Simulation summary

rhombohedral Bi2Te3 (R-3m); HSE06; theoretical least direct gap 0.86 eV; vs experiment: smallest direct gap 0.18 eV
Ba1 Te2 Tl2 (R-3m, No. 166); HSE06; theoretical least direct gap 2.16 eV; theoretical band gap with spin-orbit coupling 1.62 eV
orthorhombic LiGaS2; HSE06; theoretical least direct gap 4.25 eV; vs experiment: band gap 3.93 eV (300 K, optical absorption)
scheelite-type BaMoO4 (I41/a); HSE06; theoretical least direct gap 5.59 eV; theoretical band gap with spin-orbit coupling 5.58 eV; vs experiment: optical gap 4.3 eV (scheelite, powder, solid-state synthesis at 900 C, crystallite size 154 nm, UV-Vis absorption), optical gap 4.47 eV (scheelite, powder, ball-milled 30 min at 850 rpm, crystallite size 27 nm, UV-Vis absorption)
Ca3 Mg1 Te4 (R-3m, No. 166); HSE06; theoretical least direct gap 3.24 eV; theoretical band gap with spin-orbit coupling 2.09 eV
SrZr(BO3)2 (R-3); HSE06; theoretical least direct gap 6.49 eV
orthorhombic Sr2Si; HSE06; theoretical least direct gap 0.82 eV
Pt2 S3 Tl1 (P-3m1, No. 164); HSE06; theoretical least direct gap 1.59 eV; theoretical band gap with spin-orbit coupling 1.51 eV